Computed values

2H-CuAlO2 [P6_3/mmc], under uniaxial strain of -4.5% in the [1-100] direction / MS-B86bl / volume per atom 9.9 Å^3/atom; vs observed: unstrained CuAlO2 (P63/mmc): volume = 9.99 Å³/atom (diffraction)
CsGaS2 [C2] / r2SCAN / static ε_r 7.7
WMoIrCo [Pmmm], same cell size and shape as WMoIrPt / HSE06 (remark: without LO-TO splitting) / highest Γ-point phonon frequency 236 cm-1
Mg3BN3 [P4/mmm], at 5 GPa / PET-OMAD-S (machine-learned potential) / bulk modulus B 133 GPa
GaAl4N5 [R3m] / PBEsol / static ε_r 8.8
HfZrCuZn [P4mm] / PET-OMat-S (machine-learned potential) / volume per atom 17.8 Å^3/atom
Ta3W2Ru [P4/mmm] / SevenNet-0 (machine-learned potential) / VRH shear modulus G 37.37 GPa / VRH Young's modulus 106.8 GPa / C11 297.1 GPa / C12 228.9 GPa / C13 227.4 GPa / C33 281.1 GPa
BaPd2Sb [R-3m] / PBEsol / formation enthalpy -0.74 eV/atom
CaZnGa2Al [F222] / r²SCAN+SOC / density of states within about 0.4 eV of the Fermi energy 0.199 states/eV per atom
Au2Bi2O2SSe [P4mm], on the lattice of Ag2Bi2O2SSe / HSE06+D3(BJ) / calculated band-gap energy 0.69 eV
CuAgGeS2Te [Cm], +3% equibiaxial strain in (010) / r2SCAN / calculated band-gap energy 0.38 eV
Sr2Ag2AsPO8 [Amm2], under uniaxial strain of -1% in the [010] direction / r2SCAN (remark: without LO-TO splitting) / highest Γ-point phonon frequency 1022 cm-1
CaPdTe [I4_1md] / PET-OMAD-S (machine-learned potential) / formation enthalpy -1.03 eV/atom
V4CrMn [P4/mmm] / HSE06 / density of states within about 0.2 eV of the Fermi energy 0.548 states/eV per atom
InGa3AsSb3 [Cm] / LDA / volume per atom 22.7 Å^3/atom
Cs2BaSn2Te4 [C2/m] / r2SCAN / minimum optical phonon frequency ω_min at the Γ point (imaginary modes negative) 33.39 cm-1
KNaNb2O6 [Pm], -1.5% equibiaxial strain in (001) / r2SCAN / out-of-plane strain ε_⊥ for the (001) orientation 2.246 %
SrNiSO6 [P312] / HISS+SOC / calculated band-gap energy 3.96 eV
PbZn3Se2Te2 [Cm] / HSE06 / calculated minimum direct energy gap 1.977 eV
LaMgAg [I4/mmm] / PET-MAD-S 1.6 (machine-learned potential) (remark: doubtful: it relaxed to a cell whose proportions differ from the given one's by over 8%; without LO-TO splitting) / highest Γ-point phonon frequency 255 cm-1
Ti3C2 [P-3m1] / HSE06 / volume per atom 11.9 Å^3/atom
K2SnSe3 [P-1] / r2SCAN / minimum optical phonon frequency ω_min at the Γ point (imaginary modes negative) 37.07 cm-1 / mean high-frequency relative permittivity 4.150 / long-wavelength refractive index n_∞ averaged over polarisation directions 2.037
BaPdInSi2 [I4mm] / SevenNet-l3i5 (machine-learned potential) (remark: without LO-TO splitting) / highest Γ-point phonon frequency 253 cm-1
KAuH2 [R-3m] / PBEsol+D3 / electron effective mass 0.46 m₀